Simulation summary

PET-OMAD-S (machine-learned potential) predicts that Cr3Si-type trimolybdenum silicide has a volume of 14.3 Å³ per atom. As measured, Mo3Si (Pm-3n) has a volume of 14.61 Å³/atom (diffraction).

rVV10 gives ZrTaAl in P63/mmc, hexagonal a density of states within about 0.2 eV of the Fermi level of 0.416 states/eV per atom.

LAK gives Ni2GeSi in P21/m, monoclinic (under biaxial strain of -2% in the (001) plane) a density of states within about 0.2 eV of the Fermi level of 0.297 states/eV per atom.

HSEsol gives HfTaNb2Ni4Si8 in I4mm, tetragonal (spin-restricted) (remark: doubtful: it includes the strain energy of another functional's geometry) an energy relative to the ferromagnetic start of 141.1 meV per Ni atom.

hybrid DFT (HSE06) gives CdZn5SSe5 in P3m1, trigonal (-2.4% [11-20] uniaxial strain) a computed band gap of 2.22 eV.

DFT (r2SCAN) gives Zr2MnIr2CuAl2 in P-4m2, tetragonal (33% unlike-species pairs, P-4m2 ordering) a volume of 15.1 Å³ per atom.

DFT (r2SCAN) predicts that V4MnRu in P4/mmm, tetragonal has a density of states within about 0.2 eV of the Fermi level of 0.570 states/eV per atom.

LAK predicts that LuPt2Al2 in P4/nmm, tetragonal (+2% [110] uniaxial strain) has a density of states within about 0.2 eV of the Fermi level of 0.442 states/eV per atom.

DFT (r2SCAN) gives Ge4SiC5 in Cm, monoclinic ([010] axis strained by +1.5%, remaining dimensions unchanged) an energy relative to the unstrained cell of 1.879 meV/atom and a uniaxial stress, positive in tension of 3.600 GPa.

DFT-PBEsol predicts that CdH12TeO9 in R3, rhombohedral (P = 4.5 GPa) has a volume of 8.4 Å³ per atom.

r²SCAN+D4 gives C17H22B10 in P-1 (remark: doubtful: the cell isn't fully relaxed) a volume of 9.1 Å³ per atom. When it is measured, the volume is 9.63 Å³/atom (293 K, diffraction).

MS2 gives MgCuAgI4 in C2 a computed band gap of 2.23 eV.